Simulation summary

When In3Al3Sb5P (Cm, #8) is calculated with DFT-LDA, the mean distance from Sb to its 4 nearest neighbours is 2.715 Å and the mean distance from P to its 4 nearest neighbours is 2.500 Å.
When a neutral V_Mo center in ordered W0.5Mo0.5B2 (P-3m1, #164) (48-atom supercell, referenced to the pure elements) is calculated with DFT (PBEsol), the formation energy is 3.3 eV.
When a sheet of NbS2 (P63mc) (4 layers) is calculated with DFT-LDA, the work function is 5.6 eV.
When an As_Ge center (site 3 of 5) in ordered Si0.5Ge0.5 (R3m, #160) (sublattice concentration 1/20) is calculated with DFT (PBEsol), the calculated gap between filled and empty levels is 0.000 eV.
We ran DFT (PBEsol) on Sc3InGa2N6 (Cm, #8) and found that its hole mass (harmonic mean over directions) is 0.606 m_e.
We ran DFT (PBEsol) on a neutral V_Mg center (site 1 of 2) in ordered MgGe0.5Si0.5O3 (R3, #146) (40-atom supercell) and found that its calculated widest gap near the Fermi level is 4.380 eV and its calculated gap between filled and empty levels is 0.000 eV.
We ran PET-MAD-S 1.6 (machine-learned potential) on ordered HgSe0.5Te0.5 (11-20) (R3m, #160) (thickness t = 9.0 Å) and found that its surface energy is 0.2 J/m2.
We ran DFT (PBEsol) on AlB2-type ScB2 (11-20) (thickness t = 9.4 Å) and found that its surface energy is 3.3 J/m2.
When an O_Cl center in Ca3AsCl3 (Pm-3m, #221) (sublattice concentration 1/12) is calculated with HSE06 hybrid DFT, the calculated widest gap near the Fermi level is 2.939 eV and the calculated gap between filled and empty levels is 0.000 eV.
We ran DFT (PBEsol) on BiFeO3 (11-20) (R3c, #161) (thickness t = 5.5 Å) (remark: not the ground state; doubtful: differences from other cells or methods may come from unequal k-meshes, smearings or other settings) and found that its largest spin moment on one atom is 2.729 μB.
We ran r2SCAN+rVV10 on a freestanding sheet of 3R-WS2 (2L) (remark: doubtful) and found that its ionization potential is 5.5 eV. Experimentally, WS2 (R3m) has an ionisation energy of 5.74 eV (film, 1 layer).
When ordered AlP0.6As0.4 (R3m, #160) is calculated with r2SCAN+rVV10, the calculated widest gap near the Fermi level is 1.568 eV and the calculated gap between filled and empty levels is 1.568 eV.
When a freestanding sheet of Y2BNBr2 is calculated with DFT (PBE), the density of states within about 0.4 eV of the Fermi level is 0.296 states/eV per atom.
We ran DFT (PBE) on ordered Sc0.5In0.25Al0.25N (010) (C2/m, #12) (thickness t = 6.4 Å) and found that its calculated band gap is 0.5 eV.
When a (0001)-oriented slab of Te (slab thickness of about 8 Å) is calculated with DFT (PBEsol), the lattice constant a is 4.314 Å, the lattice constant b is 7.471 Å and the height between the outermost atoms is 5.491 Å.
When a neutral C-on-Ge antisite (site 1 of 2) in Si2CGe (R3m) (32-atom cell) is calculated with DFT (PBE), the mean outward shift of the defect site's first shell of neighbours is -0.389 Å and the largest shift of a host atom is 0.948 Å.
We ran DFT (PBEsol) on the (100) surface of Ca4Bi2O (I4/mmm) (4.7 Å film) and found that its mean distance to the nearest neighbour is 2.635 Å, its distance between the film's outermost nuclei is 3.367 Å and its shortest distance between two atoms is 2.348 Å.
We ran DFT (PBE) on the (11-20) surface of GdYSb2 (R-3m) (4.4 Å film) and found that its largest spin moment on one atom is 6.943 μB.
When AuGa (001) (Pnma, #62) (thickness t = 12.6 Å) is calculated with DFT (PBEsol), the calculated band gap is 0.0 eV. Experiment gives bulk AuGa (B31, Pnma) a band gap of 0 eV (a metal, no gap).
When AlAs (Pa-3) is calculated with HSE06@PBE, the calculated smallest direct gap is 0.994 eV. As measured, AlAs (phase not stated) has a smallest direct gap of 3.13 eV (4 K).
We ran LAK on Co2NiCu (C2/m, #12) (remark: doubtful: it includes the strain energy of another functional's geometry) and found that its energy of mixing from Ni3Cu and Co3Cu in the R-3m structure is 18.43 meV/atom.
We ran DFT (PBE) on wurtzite InP (11-20) (P6_3mc, #186) (thickness t = 6.3 Å) and found that its surface energy is 0.6 J/m2. When InP (F-43m) is measured, the surface energy is 0.86 J/m² (single crystal, (110) face, indentation bend fracture).
We ran DFT (PBEsol) on a Sn_In center (next to 1 As and 3 Sb) in ordered In0.5Al0.25Ga0.25Sb0.75As0.25 (P1, #1) (sublattice concentration 1/8) (remark: doubtful) and found that its substitution energy is 0.6 eV.
We ran r2SCAN meta-GGA on LiBGeO4 (I-4, #82) and found that its calculated smallest direct gap is 5.527 eV.